Relaxed structures from a DFT study of As on O's site in Pb2ZrTiO6 (R3m)

They can include metastable forms and reference structures, such as a clean host or a free molecule. Learned potentials proposed many of the starting structures, and made any amorphous part.

A periodic cell (AsO77Pb26Ti13Zr13, charge +6, atomic moments summing to 0.9 μB), relaxed in r2SCAN:
130
Lattice="11.4679 -3.3105 4.7477 8.6009 1.6552 -9.4954 2.867 8.2762 9.4954" pbc="T T T"
O 9.906 2.493 -7.601
Ti 8.622 1.627 -6.266
O 12.962 0.747 -5.285
O 15.749 0.726 -5.35
O 7.211 0.801 -5.314
O 10.094 0.91 -5.304
O 8.617 3.306 -5.298
Pb 11.399 3.185 -4.806
Zr 11.472 -0.004 -3.885
Zr 17.228 -0.047 -3.927
Zr 8.613 4.917 -3.905
O 15.657 -0.93 -2.965
O 12.994 -0.983 -2.935
O 17.087 1.726 -2.884
O 5.875 1.774 -2.864
O 11.436 1.757 -2.857
O 10.164 4.161 -2.887
O 18.7 -0.85 -2.817
O 12.869 4.076 -2.797
O 7.083 4.181 -2.812
Pb 14.444 1.699 -2.494
Pb 11.503 6.593 -2.475
Pb 8.661 1.526 -2.445
Ti 14.328 -1.541 -1.664
Ti 5.778 3.302 -1.501
Ti 11.495 3.289 -1.501
Ti 17.239 3.316 -1.524
O 14.352 0.074 -0.684
O 9.964 2.597 -0.558
O 15.707 2.6 -0.605
O 11.421 4.976 -0.559
O 12.892 7.426 -0.554
O 10.074 7.466 -0.614
O 15.869 -2.282 -0.537
O 2.825 -0.028 -0.495
O 8.665 0.021 -0.541
O 18.545 2.448 -0.52
O 4.314 2.508 -0.544
O 7.166 2.526 -0.501
O 12.838 2.5 -0.497
Pb 8.71 4.728 -0.307
Pb 5.691 -0.193 -0.132
Pb 11.552 -0.087 -0.059
Pb 17.208 -0.1 -0.08
Pb 14.255 4.952 -0.065
Zr 14.387 1.666 0.82
Zr 2.842 1.621 0.899
Zr 8.661 1.61 0.877
Zr 11.388 6.608 0.865
Zr 17.139 6.557 0.887
O 12.89 0.728 1.85
Pb 5.827 2.871 1.847
O 8.407 3.522 1.835
O 12.927 5.759 1.848
O 11.406 -1.57 1.911
O 4.379 0.776 1.924
O 7.101 0.783 1.885
O 15.867 0.765 1.863
O 10.189 0.882 1.939
O 14.202 3.379 1.932
O 19.922 3.405 1.867
O 2.817 3.462 1.869
O 15.621 5.736 1.914
O 9.76 5.82 1.879
O 18.733 5.823 1.907
O 11.518 8.38 1.869
O 4.883 5.447 2.019
Pb 17.414 3.081 2.097
Pb 8.45 -1.78 2.189
Pb 11.669 3.153 2.194
Pb 14.268 8.217 2.241
Pb 8.545 8.352 2.295
Pb 14.353 -1.497 2.379
Ti 5.72 -0.001 3.244
Ti 11.426 -0.043 3.208
Ti 8.749 4.949 3.217
Ti 20.105 4.95 3.226
Ti 14.247 4.986 3.203
As 5.367 5.379 3.682
O 6.812 4.353 3.83
O 12.759 4.263 4.144
O 8.397 6.623 4.102
O 20.142 6.631 4.137
O 14.196 6.664 4.136
O 12.965 -0.763 4.174
O 5.793 1.613 4.22
O 11.65 1.683 4.156
O 17.264 1.688 4.186
O 4.233 4.153 4.215
O 18.682 4.163 4.245
O 10.069 -0.709 4.292
O 9.889 4.105 4.293
O 15.583 4.194 4.339
Pb 14.175 1.473 4.488
Pb 17.216 6.863 4.48
Pb 8.64 1.527 4.676
Pb 11.633 6.554 4.678
Pb 5.87 7.601 4.94
Zr 17.108 3.518 5.324
Zr 11.454 3.302 5.606
Zr 8.774 8.284 5.641
Zr 5.739 3.228 5.686
O 13.168 2.583 6.52
O 10.05 2.289 6.623
O 7.375 2.544 6.554
O 5.819 5.041 6.631
O 12.843 7.398 6.628
O 11.522 5.041 6.66
O 4.366 7.431 6.687
O 10.186 7.409 6.685
O 17.35 4.852 6.83
O 7.21 7.492 6.771
Pb 11.306 -0.195 6.955
Pb 8.444 4.973 7.019
Pb 14.237 4.999 7.021
Ti 14.048 1.637 7.884
Ti 5.701 6.597 8.019
Ti 11.447 6.579 8.014
O 14.464 3.296 8.815
O 12.765 0.941 8.9
O 8.671 3.326 8.91
O 12.93 5.78 8.931
O 7.175 5.812 8.952
O 10.042 5.854 8.992
O 15.804 5.913 8.991
Pb 11.348 3.302 9.428
Pb 2.911 8.189 9.397
Zr 14.265 4.937 10.356
O 12.817 4.009 11.332
O 8.615 6.688 11.373

A periodic cell (AsO35Pb12Ti6Zr6, charge +7), relaxed in r2SCAN with forces of up to 0.22 eV/Å left:
60
Lattice="5.7339 -6.621 -4.7477 -2.867 8.2762 -4.7477 5.7339 6.621 4.7477" pbc="T T T"
O 4.037 2.555 -7.613
Ti 2.925 1.643 -6.313
O 2.701 3.304 -5.289
O 4.185 5.895 -5.346
O 4.384 0.98 -5.248
O 7.029 5.785 -5.187
O 5.793 -1.749 -5.13
O 1.293 5.777 -5.061
Pb 0.222 3.274 -4.979
Pb 5.908 3.328 -4.971
Pb 3.001 -1.778 -4.713
Zr 5.52 0.019 -3.996
Zr 8.682 4.937 -3.969
Zr 2.922 4.985 -3.945
O 4.029 9.151 -2.889
O 4.272 3.912 -2.796
O 1.299 4.089 -2.794
O 7.045 4.069 -2.763
Pb 0.139 6.524 -2.823
O 8.561 6.672 -2.833
O 4.273 -0.891 -2.683
O 2.695 6.62 -2.651
O 7.095 8.893 -2.715
Pb 5.771 -3.473 -2.583
O 6.051 1.478 -2.61
Pb 6.085 6.533 -2.56
O 1.194 8.923 -2.559
Pb 2.753 1.645 -2.491
Pb 8.308 2.359 -2.051
Ti 2.811 8.355 -1.824
Ti -0.007 3.256 -1.592
Ti 5.52 3.387 -1.475
Ti 2.928 -1.684 -1.428
Ti 8.609 -1.743 -1.433
O 8.308 0.049 -0.72
Pb 5.79 0.116 -0.484
O 1.4 2.421 -0.546
O 4.285 2.36 -0.471
O 9.946 2.462 -0.483
Pb 2.66 4.657 -0.541
O 5.574 4.935 -0.492
O 7.237 7.353 -0.502
O 4.284 12.327 -0.516
O 2.692 -0.087 -0.389
O 4.301 7.591 -0.442
O 2.632 9.749 -0.41
O 7.091 2.651 -0.329
Pb 0.183 -0.024 -0.198
O 1.763 7.059 -0.042
Zr 5.959 6.563 0.817
Zr 8.646 1.512 0.904
Zr 2.838 1.69 0.918
As 3.193 7.41 0.865
O 3.818 5.971 1.624
O 2.617 3.536 1.89
O 5.793 8.271 1.947
O 8.567 3.296 1.992
O 7.21 5.607 1.997
O 4.209 10.575 2.05
Pb 6.064 3.33 2.098

A periodic cell (AsO77Pb26Ti13Zr13, charge +7), relaxed in r2SCAN:
130
Lattice="11.4679 -3.3105 4.7477 8.6009 1.6552 -9.4954 2.867 8.2762 9.4954" pbc="T T T"
O 9.824 2.506 -7.623
Ti 8.657 1.609 -6.303
O 7.104 0.808 -5.263
O 9.961 0.832 -5.251
O 12.9 0.76 -5.314
O 15.705 0.771 -5.262
O 8.51 3.315 -5.334
Pb 11.558 3.287 -4.792
Zr 17.252 0 -3.974
Zr 8.687 4.969 -3.952
Zr 11.486 0.003 -3.884
O 12.936 -1.061 -2.886
O 17.231 1.747 -2.891
O 12.814 4.125 -2.87
O 18.509 -1.036 -2.763
O 15.676 -0.915 -2.799
O 5.752 1.708 -2.774
O 11.515 1.732 -2.848
O 10.074 4.046 -2.84
O 7.078 4.169 -2.838
Pb 11.788 6.582 -2.644
Pb 8.688 1.568 -2.467
Pb 14.416 1.795 -2.493
Ti 14.155 -1.54 -1.512
Ti 5.706 3.319 -1.453
Ti 11.541 3.32 -1.516
Ti 17.249 3.29 -1.541
O 2.766 0.01 -0.555
O 14.14 0.014 -0.551
O 7.2 2.517 -0.562
O 10.03 2.467 -0.55
O 15.734 2.478 -0.57
Pb 8.655 4.62 -0.622
O 11.403 4.964 -0.566
O 8.533 -0.02 -0.495
O 4.305 2.472 -0.508
O 12.903 2.535 -0.53
O 17.045 4.936 -0.519
O 12.912 7.463 -0.508
O 10.025 7.601 -0.528
O 15.694 -2.328 -0.376
O 18.528 2.512 -0.446
Pb 14.53 4.841 -0.191
Pb 11.416 0.115 -0.061
Pb 5.805 0.003 -0.05
Pb 17.358 0.046 0.009
Zr 11.68 6.56 0.797
As 8.886 7.483 0.763
Zr 2.871 1.601 0.871
Zr 14.371 1.631 0.872
Zr 8.576 1.779 0.924
O 9.541 6.048 1.529
O 8.444 3.623 1.84
O 15.509 5.903 1.846
O 11.433 -1.518 1.876
O 4.366 0.792 1.925
O 7.07 0.816 1.918
O 10.011 0.763 1.914
O 15.85 0.762 1.932
O 12.739 0.916 1.912
O 2.826 3.387 1.893
O 14.339 3.416 1.863
O 11.477 8.324 1.873
Pb 17.373 3.147 1.967
O 19.958 3.395 1.96
O 12.81 5.615 2.038
Pb 8.744 -1.389 2.119
O 18.389 5.588 2.133
Pb 5.628 3.169 2.244
Pb 11.723 3.22 2.2
Pb 14.471 8.203 2.247
Pb 14.455 -1.709 2.275
Ti 20.027 5.133 2.84
Ti 11.507 -0.008 3.236
Ti 14.333 4.992 3.202
Ti 5.737 -0.003 3.252
Ti 8.627 4.946 3.287
O 8.344 6.743 3.956
O 7.099 4.274 4.121
O 10.02 -0.863 4.179
O 12.922 -0.729 4.204
O 5.678 1.649 4.196
O 11.37 1.64 4.211
O 12.96 4.031 4.182
O 10.02 4.305 4.202
O 15.839 4.31 4.205
O 14.174 6.614 4.187
O 17.252 1.631 4.287
O 4.2 4.102 4.261
O 19.885 6.445 4.273
Pb 5.847 6.793 4.422
Pb 17.343 6.771 4.504
O 18.953 3.754 4.61
Pb 11.598 6.678 4.62
Pb 14.227 1.512 4.662
Pb 8.691 1.587 4.717
Zr 16.971 3.373 5.484
Zr 11.509 3.308 5.56
Zr 5.8 3.353 5.573
Zr 8.628 8.247 5.731
O 7.201 2.381 6.623
O 12.962 2.422 6.636
O 12.775 7.446 6.636
O 6.971 7.457 6.608
O 15.751 2.4 6.727
O 9.918 2.53 6.678
O 5.629 5.021 6.72
O 11.558 5.008 6.68
O 4.221 7.347 6.74
O 10.057 7.271 6.687
O 17.544 4.783 6.832
Pb 11.596 -0.104 6.987
Pb 14.188 5.029 6.99
Pb 8.746 4.906 7.05
Pb 19.829 5.674 7.458
Ti 5.799 6.609 7.93
Ti 14.385 1.653 7.975
Ti 11.47 6.633 8.015
O 12.829 0.87 8.896
O 15.79 5.703 8.949
O 12.935 5.83 8.898
O 7.197 5.862 8.914
Pb 11.698 3.288 9.004
O 14.174 3.296 8.951
O 10.079 5.682 8.978
Pb 3.051 8.151 9.334
Zr 8.578 4.979 10.335
Zr 14.394 5.003 10.343
O 12.627 4.257 11.248
O 8.574 6.714 11.386

A periodic cell (AsO35Pb12Ti6Zr6, charge +7), relaxed in r2SCAN with forces of up to 0.34 eV/Å left:
60
Lattice="5.7339 -6.621 -4.7477 -2.867 8.2762 -4.7477 5.7339 6.621 4.7477" pbc="T T T"
O 4.157 2.572 -7.626
Ti 2.833 1.694 -6.325
O 4.164 5.973 -5.474
O 2.727 3.352 -5.399
O 5.858 -1.692 -5.251
O 4.256 0.891 -5.251
O 1.324 5.825 -5.191
O 7.032 5.791 -5.242
Pb 5.962 3.281 -5.041
Pb 0.111 3.354 -4.866
Pb 1.993 7.757 -4.531
Zr 5.557 -0.042 -4.127
Zr 2.944 4.847 -3.964
Zr 8.566 4.998 -3.909
O 4.428 3.884 -2.998
Pb 8.918 1.851 -2.855
O 1.439 4.053 -2.862
O 7.198 8.888 -2.909
O 1.45 9.1 -2.852
O 4.252 9.126 -2.862
O 4.292 -0.882 -2.797
O 7.104 3.973 -2.847
O 2.832 6.67 -2.843
O 8.737 6.706 -2.837
O 6.279 1.219 -2.585
Pb -0.208 6.37 -2.616
Pb 5.713 6.881 -2.555
Pb 5.763 -3.294 -2.533
Pb 2.822 1.691 -2.518
Ti 2.717 -1.699 -1.666
Ti 8.682 -1.751 -1.566
Ti 5.628 3.541 -1.602
Ti 0.025 3.268 -1.534
Ti 2.89 8.281 -1.51
As 6.638 0.872 -0.946
O 8.228 0.171 -0.806
O 4.326 2.454 -0.659
O 1.42 2.395 -0.629
O 10.057 2.472 -0.589
O 5.643 4.998 -0.562
O 7.174 7.389 -0.593
O 4.296 7.468 -0.584
O 2.78 9.946 -0.58
O 4.238 12.436 -0.594
O 2.841 -0.017 -0.476
O 7.048 2.479 -0.433
Pb 2.884 5.133 -0.358
O 1.523 7.473 -0.401
Pb 8.47 5.138 -0.243
Pb 0.183 0.03 -0.116
Zr 2.806 1.828 0.826
Zr 8.759 1.737 0.887
Zr 5.682 6.627 0.872
O 2.64 3.613 1.792
O 3.952 5.925 1.83
O 5.704 8.406 1.832
O 8.572 3.409 1.925
O 7.249 5.791 1.868
O 4.424 10.812 1.889
Pb 5.9 3.065 2.147

A periodic cell (AsO77Pb26Ti13Zr13, charge +7), relaxed in r2SCAN:
130
Lattice="11.4679 -3.3105 4.7477 8.6009 1.6552 -9.4954 2.867 8.2762 9.4954" pbc="T T T"
O 9.937 2.466 -7.591
Ti 8.641 1.65 -6.21
O 12.946 0.744 -5.295
O 7.176 0.793 -5.323
O 10.055 0.847 -5.283
O 15.718 0.78 -5.27
O 8.515 3.296 -5.29
Pb 11.525 3.38 -4.781
Zr 11.474 0.05 -3.875
Zr 8.648 4.975 -3.903
Zr 17.157 -0.013 -3.842
O 12.967 -1.04 -2.927
O 18.712 -0.872 -2.867
O 5.737 1.784 -2.875
O 10.185 4.128 -2.896
O 15.63 -0.943 -2.83
O 11.448 1.74 -2.791
O 17.204 1.733 -2.834
O 12.935 4.007 -2.817
O 7.141 4.107 -2.801
Pb 14.426 1.886 -2.464
Pb 8.708 1.7 -2.424
Pb 11.322 6.623 -2.375
Ti 14.203 -1.387 -1.553
Ti 5.766 3.293 -1.482
Ti 11.538 3.309 -1.506
Ti 17.264 3.351 -1.494
O 2.757 0.002 -0.592
O 4.302 2.432 -0.588
O 7.153 2.374 -0.573
O 15.724 2.546 -0.564
O 9.985 2.571 -0.557
O 11.357 5.001 -0.565
O 17.197 4.972 -0.553
O 12.893 7.462 -0.556
O 8.661 0.003 -0.526
O 14.22 0.054 -0.508
O 18.551 2.443 -0.461
O 12.844 2.518 -0.462
O 10.03 7.521 -0.54
O 5.854 4.822 -0.326
Pb 8.768 4.896 -0.283
Pb 5.805 0.031 -0.061
Pb 14.404 5.006 -0.065
Pb 17.355 0.096 -0.036
Pb 11.462 0.177 -0.017
Zr 2.874 1.586 0.854
Zr 8.58 1.684 0.891
Zr 14.436 1.7 0.911
Zr 11.484 6.58 0.883
O 8.41 3.546 1.829
O 11.519 -1.479 1.916
O 4.388 0.725 1.882
O 7.118 0.733 1.916
O 10.121 0.86 1.904
O 2.973 3.399 1.85
O 14.249 3.439 1.923
O 20.112 3.402 1.895
O 18.65 5.638 1.894
O 15.679 5.747 1.9
O 12.965 5.768 1.898
O 9.74 5.87 1.87
O 11.473 8.382 1.866
O 15.888 0.837 1.977
O 12.822 0.935 1.965
Pb 9.013 8.449 1.95
Pb 17.452 3.44 2.083
Pb 14.508 -1.796 2.219
Pb 11.695 3.177 2.209
Pb 5.624 3.344 2.203
Pb 8.573 -1.573 2.305
Pb 14.349 8.266 2.289
Ti 5.731 0.037 3.222
Ti 8.68 4.815 3.209
Ti 14.292 4.997 3.226
Ti 11.46 -0.011 3.254
Ti 20.041 5.001 3.267
As 6.662 7.491 3.782
O 7.014 4.333 4.029
O 8.241 6.774 3.965
O 9.987 -0.755 4.206
O 5.709 1.648 4.193
O 11.481 1.69 4.2
O 18.642 4.055 4.193
O 12.819 4.213 4.166
O 14.238 6.647 4.171
O 19.988 6.619 4.213
O 12.909 -0.698 4.266
O 4.189 4.079 4.31
O 9.913 4.166 4.302
O 15.675 4.179 4.29
Pb 14.157 1.399 4.41
Pb 17.225 6.897 4.47
Pb 8.762 1.533 4.7
Pb 11.674 6.578 4.673
Pb 4.857 6.067 4.833
Zr 16.997 3.247 5.364
Zr 5.845 3.227 5.578
Zr 11.486 3.319 5.624
Zr 8.753 8.324 5.718
O 7.301 2.417 6.621
O 13.096 2.465 6.557
O 5.721 5.057 6.583
O 4.343 7.351 6.562
O 12.849 7.371 6.625
O 10.007 2.381 6.672
O 11.521 5.039 6.662
O 10.135 7.332 6.688
O 7.127 7.501 6.678
O 15.965 2.389 6.892
O 17.845 4.466 6.867
Pb 11.361 -0.16 6.975
Pb 14.259 5.045 7.024
Pb 8.676 5.024 7.055
Ti 14.18 1.565 7.779
Ti 5.764 6.614 7.977
Ti 11.49 6.648 8.013
O 12.847 0.779 8.818
O 15.84 5.705 8.826
O 7.155 5.779 8.913
O 12.946 5.777 8.912
O 14.306 3.255 8.98
O 10.077 5.778 8.965
O 18.543 5.78 9.024
Pb 2.975 8.218 9.397
Pb 11.527 3.401 9.451
Zr 8.596 4.993 10.361
Zr 14.291 5.102 10.375
O 12.777 4.195 11.378
O 8.638 6.677 11.439

A periodic cell (AsO35Pb12Ti6Zr6, charge +3), relaxed in r2SCAN with forces of up to 0.56 eV/Å left:
60
Lattice="5.7339 -6.621 -4.7477 -2.867 8.2762 -4.7477 5.7339 6.621 4.7477" pbc="T T T"
O 4.176 2.48 -7.574
Ti 2.81 1.643 -6.323
O 4.137 5.99 -5.447
O 2.752 3.357 -5.337
O 5.827 -1.672 -5.202
O 4.122 0.881 -5.156
O 1.298 5.831 -5.127
O 7.05 5.794 -5.125
Pb 5.984 3.243 -4.902
Pb 0.212 3.268 -4.845
Zr 5.477 0.04 -4.038
Zr 2.989 4.947 -4.025
Zr 8.731 4.977 -3.885
O 4.491 4.131 -2.925
O 1.388 4.176 -2.867
O 5.839 1.698 -2.791
O 7.154 4.123 -2.816
O -1.292 4.172 -2.761
O 2.828 6.703 -2.812
O 8.497 6.72 -2.797
O 7.236 9.097 -2.818
Pb 5.856 -3.488 -2.675
O 4.332 -0.878 -2.668
Pb 0.302 6.484 -2.672
O 1.454 9.049 -2.743
O 4.216 9.087 -2.73
Pb 5.936 6.396 -2.573
Pb 2.68 1.444 -2.536
Pb 8.608 2.053 -2.372
Ti 2.852 8.341 -1.652
Ti 5.739 3.2 -1.568
Ti 2.94 -1.685 -1.496
Ti -0.027 3.324 -1.481
Ti 8.72 -1.739 -1.436
Pb 2.901 4.411 -0.851
O 8.41 0.009 -0.566
O 5.794 4.998 -0.563
O 7.003 7.571 -0.563
O 4.203 12.518 -0.568
O 2.742 0.015 -0.515
O 4.412 2.431 -0.469
O 1.406 2.455 -0.49
O 7.189 2.586 -0.465
O 1.331 7.51 -0.549
O 2.781 9.969 -0.541
O 10.079 2.543 -0.432
Pb 5.856 -0.076 -0.269
O 3.896 7.386 -0.16
Pb 0.204 -0.01 -0.146
Pb 8.41 4.805 -0.123
As 2.607 6.448 0.77
Zr 5.738 6.605 0.846
Zr 8.641 1.566 0.861
Zr 2.908 1.659 0.904
O 8.475 3.405 1.933
O 2.716 3.453 1.948
O 7.277 5.835 1.871
O 5.837 8.381 1.93
O 4.136 5.803 1.957
Pb 5.969 3.236 2.215

A periodic cell (AsO77Pb26Ti13Zr13, charge +3), relaxed in r2SCAN:
130
Lattice="11.4679 -3.3105 4.7477 8.6009 1.6552 -9.4954 2.867 8.2762 9.4954" pbc="T T T"
O 9.927 2.482 -7.634
Ti 8.63 1.608 -6.259
O 8.611 3.338 -5.392
O 12.95 0.796 -5.295
O 10.086 0.899 -5.29
O 7.215 0.883 -5.227
Pb 11.541 3.251 -4.843
Zr 8.667 4.928 -4.026
Zr 11.493 -0.006 -3.862
Zr 17.239 0.023 -3.901
O 7.025 4.147 -2.979
O 10.249 4.13 -3.024
O 12.986 -0.908 -2.868
O 18.718 -0.87 -2.864
O 15.677 -0.829 -2.875
O 5.762 1.729 -2.865
O 11.576 1.764 -2.862
O 17.16 1.782 -2.872
O 12.898 4.131 -2.814
Pb 11.637 6.392 -2.616
Pb 8.516 1.326 -2.544
Pb 14.416 1.567 -2.462
Ti 14.239 -1.68 -1.48
Ti 5.656 3.238 -1.516
Ti 11.574 3.241 -1.528
Ti 17.239 3.295 -1.522
Pb 8.644 4.374 -0.965
O 14.275 0.023 -0.587
O 7.139 2.449 -0.563
O 15.747 2.534 -0.558
O 11.399 4.985 -0.625
O 17.186 4.976 -0.558
O 12.753 7.505 -0.615
O 2.79 -0.018 -0.545
O 8.566 -0.014 -0.524
O 10.122 2.444 -0.522
O 4.303 2.461 -0.528
O 12.945 2.541 -0.532
O 18.615 2.525 -0.546
O 9.616 7.388 -0.15
Pb 5.818 -0.044 -0.065
Pb 14.438 4.823 -0.094
Pb 11.428 -0.057 -0.049
Pb 17.246 -0.083 -0.034
As 8.454 6.34 0.82
Zr 11.54 6.594 0.814
Zr 2.905 1.616 0.872
Zr 14.372 1.598 0.865
Zr 8.629 1.715 0.898
Zr 17.164 6.599 0.887
O 18.754 5.77 1.841
O 11.48 -1.562 1.898
O 15.829 0.739 1.917
O 4.384 0.76 1.914
O 7.078 0.803 1.859
O 10.062 0.772 1.934
O 12.751 0.855 1.853
O 2.8 3.416 1.867
O 14.224 3.381 1.902
O 19.975 3.351 1.873
O 8.396 3.499 1.918
O 12.957 5.742 1.863
O 15.665 5.724 1.925
O 9.869 5.785 1.934
O 11.558 8.369 1.892
Pb 17.408 3.122 2.144
Pb 14.262 -1.838 2.249
Pb 5.835 3.203 2.21
Pb 11.691 3.176 2.203
Pb 8.556 -1.521 2.264
Pb 14.336 8.257 2.301
Pb 8.514 8.674 2.382
Ti 19.98 5.085 3.139
Ti 5.733 -0.009 3.239
Ti 11.487 -0.027 3.235
Ti 14.289 4.987 3.218
Ti 8.69 4.878 3.375
O 12.792 4.229 4.134
O 18.482 4.22 4.084
O 7.03 4.297 4.095
O 7.209 -0.776 4.166
O 10.053 -0.776 4.219
O 12.929 -0.792 4.176
O 17.253 1.638 4.17
O 5.766 1.67 4.171
O 11.553 1.67 4.194
O 8.509 6.604 4.191
O 14.247 6.648 4.166
O 19.997 6.664 4.156
O 4.184 4.094 4.292
O 9.959 4.107 4.335
O 15.588 4.131 4.322
Pb 14.262 1.526 4.631
Pb 5.733 6.597 4.649
Pb 8.67 1.594 4.705
Pb 11.546 6.577 4.7
Pb 17.244 6.664 4.703
Zr 17.021 3.388 5.456
Zr 5.785 3.293 5.579
Zr 11.529 3.286 5.633
Zr 8.565 8.2 5.622
O 7.342 2.539 6.593
O 13.152 2.563 6.565
O 5.656 5.077 6.621
O 11.511 5.079 6.649
O 4.432 7.493 6.614
O 15.898 2.337 6.75
O 10.032 2.429 6.683
O 17.226 5.034 6.654
O 7.078 7.398 6.705
O 10.138 7.458 6.653
O 12.806 7.466 6.658
Pb 11.572 -0.115 6.946
Pb 8.597 4.875 7.066
Pb 14.264 4.925 7.071
Ti 14.421 1.641 7.958
Ti 5.723 6.585 7.989
Ti 11.44 6.56 8.036
O 12.821 0.951 8.844
O 14.344 3.321 8.939
O 9.969 5.817 8.921
O 7.083 5.754 8.975
O 12.862 5.781 8.996
O 15.716 5.834 8.97
O 18.57 5.838 9.012
Pb 11.503 3.145 9.362
Pb 2.949 8.245 9.453
Zr 14.295 4.904 10.412
O 8.648 6.71 11.381
O 12.886 3.952 11.525

A periodic cell (AsO77Pb26Ti13Zr13, charge +4, atomic moments summing to 0.7 μB), relaxed in r2SCAN:
130
Lattice="11.4679 -3.3105 4.7477 8.6009 1.6552 -9.4954 2.867 8.2762 9.4954" pbc="T T T"
O 9.885 2.49 -7.637
Ti 8.63 1.603 -6.266
O 8.613 3.337 -5.381
O 12.901 0.826 -5.288
O 10.046 0.869 -5.293
O 15.766 0.858 -5.341
O 7.17 0.902 -5.24
Pb 11.515 3.233 -4.82
Zr 8.639 4.945 -4.039
Zr 11.47 -0.013 -3.854
Zr 17.209 0.052 -3.921
O 12.977 -0.9 -2.857
O 18.669 -0.851 -2.856
O 15.669 -0.836 -2.878
O 5.728 1.731 -2.852
O 11.498 1.767 -2.858
O 17.089 1.803 -2.877
O 7.087 4.144 -2.884
O 10.12 4.149 -2.901
O 12.815 4.126 -2.838
Pb 11.59 6.416 -2.588
Pb 8.521 1.332 -2.543
Pb 14.396 1.56 -2.455
Ti 14.212 -1.68 -1.484
Ti 5.633 3.249 -1.51
Ti 11.538 3.254 -1.517
Ti 17.211 3.291 -1.523
Pb 8.596 4.391 -0.909
O 14.28 0.024 -0.579
O 7.162 2.489 -0.585
O 15.688 2.573 -0.561
O 11.437 4.986 -0.595
O 17.157 4.982 -0.555
O 12.719 7.543 -0.611
O 2.794 -0.008 -0.549
O 8.55 -0.007 -0.525
O 4.294 2.494 -0.501
O 10.03 2.507 -0.536
O 12.884 2.509 -0.522
O 18.546 2.505 -0.519
O 9.623 7.323 -0.236
Pb 5.781 -0.058 -0.074
Pb 14.434 4.806 -0.109
Pb 11.4 -0.051 -0.04
Pb 17.237 -0.095 -0.012
As 8.459 6.49 0.844
Zr 11.547 6.597 0.817
Zr 2.879 1.609 0.859
Zr 14.351 1.598 0.865
Zr 8.588 1.721 0.912
Zr 17.125 6.603 0.874
O 19.916 3.383 1.847
O 11.447 -1.55 1.895
O 4.35 0.789 1.936
O 7.051 0.793 1.858
O 10.054 0.796 1.918
O 15.861 0.787 1.909
O 12.745 0.858 1.868
O 2.739 3.415 1.863
O 14.18 3.391 1.892
O 8.36 3.512 1.918
O 15.632 5.73 1.921
O 9.816 5.81 1.885
O 12.932 5.776 1.908
O 18.727 5.821 1.851
O 11.475 8.383 1.878
Pb 17.392 3.111 2.138
Pb 14.223 -1.864 2.23
Pb 8.526 -1.515 2.249
Pb 5.76 3.217 2.224
Pb 11.673 3.162 2.205
Pb 14.355 8.232 2.309
Pb 8.524 8.786 2.412
Ti 19.94 5.104 3.106
Ti 5.695 0 3.237
Ti 11.462 -0.025 3.233
Ti 14.255 4.987 3.216
Ti 8.648 4.866 3.377
O 12.766 4.233 4.148
O 18.479 4.238 4.107
O 7.004 4.291 4.112
O 8.468 6.61 4.147
O 10.013 -0.754 4.211
O 12.89 -0.795 4.184
O 17.244 1.649 4.192
O 5.741 1.665 4.188
O 11.534 1.671 4.193
O 14.248 6.645 4.182
O 20.005 6.651 4.171
O 4.159 4.079 4.265
O 9.928 4.115 4.338
O 15.562 4.126 4.311
Pb 14.226 1.519 4.629
Pb 5.699 6.606 4.643
Pb 8.604 1.62 4.706
Pb 11.536 6.57 4.697
Pb 17.229 6.649 4.707
Zr 16.967 3.385 5.442
Zr 5.734 3.308 5.584
Zr 11.494 3.278 5.633
Zr 8.547 8.192 5.621
O 7.293 2.567 6.601
O 13.121 2.571 6.572
O 5.581 5.082 6.627
O 10.12 7.448 6.643
O 4.407 7.52 6.619
O 15.865 2.329 6.744
O 9.988 2.44 6.694
O 17.227 5.014 6.667
O 11.488 5.073 6.654
O 7.049 7.396 6.685
O 12.787 7.453 6.655
Pb 11.592 -0.15 6.927
Pb 8.592 4.851 7.055
Pb 14.205 4.925 7.057
Ti 14.386 1.654 7.957
Ti 5.701 6.586 7.98
Ti 11.412 6.573 8.035
O 12.797 0.965 8.861
O 14.329 3.326 8.935
O 9.941 5.842 8.927
O 7.055 5.757 8.964
O 12.843 5.79 8.988
O 15.71 5.839 8.981
O 18.58 5.867 9.008
Pb 11.475 3.157 9.346
Pb 2.901 8.244 9.445
Zr 14.264 4.915 10.403
O 8.573 6.724 11.368
O 12.863 3.957 11.511

A periodic cell (AsO35Pb12Ti6Zr6, charge +7), relaxed in HSE06 with forces of up to 0.22 eV/Å left:
60
Lattice="5.7339 -6.621 -4.7477 -2.867 8.2762 -4.7477 5.7339 6.621 4.7477" pbc="T T T"
O 4.225 2.411 -7.686
Ti 2.846 1.627 -6.23
O 3.879 6.076 -5.629
O 2.877 3.318 -5.362
O 6.03 -1.685 -5.229
O 4.212 0.79 -5.203
O 6.987 5.805 -5.199
O 1.344 5.923 -5.123
Pb 6.13 3.257 -5.041
Zr 5.69 0.124 -4.152
Zr 2.974 4.779 -3.887
Zr 8.698 4.921 -3.812
O 1.448 4.148 -2.867
O 1.6 9.113 -2.907
O 4.237 9.199 -2.92
Pb 6.005 -3.698 -2.82
O 4.448 4.003 -2.823
O 7.17 3.999 -2.835
O -1.25 4.158 -2.772
O 2.886 6.654 -2.799
O 8.507 6.672 -2.807
O 7.212 8.979 -2.847
O 6.059 1.471 -2.687
Pb 0.26 6.432 -2.685
O 4.819 -1.107 -2.637
Pb 2.64 1.556 -2.586
Pb 5.866 6.809 -2.587
Pb 8.511 1.681 -2.506
Pb 2.79 11.452 -2.413
Ti 5.762 3.48 -1.659
Ti 2.522 -1.662 -1.612
Ti 2.921 8.119 -1.629
Ti 8.735 -1.637 -1.531
Ti -0.002 3.308 -1.53
As 5.308 -1.23 -1.024
O 2.966 -0.017 -0.679
O 8.315 0.012 -0.683
O 1.592 2.526 -0.625
O 5.872 5.011 -0.605
O 4.38 7.599 -0.586
O 2.77 10.016 -0.573
O 10.196 2.484 -0.493
O 7.29 2.59 -0.488
O 1.49 7.529 -0.537
O 7.179 7.483 -0.535
O 4.154 12.55 -0.532
O 4.547 2.463 -0.442
Pb 2.77 4.675 -0.346
Pb 8.322 5.048 -0.306
Pb 5.785 9.77 -0.131
Pb 6.025 0.927 -0.01
Pb 2.858 14.817 -0.013
Zr 2.909 1.536 0.754
Zr 5.572 6.625 0.829
Zr 8.79 1.851 0.906
O 7.293 5.846 1.821
O 2.665 3.452 1.873
O 4.054 5.8 1.91
O 5.87 8.377 1.856
O 8.604 3.482 2.009
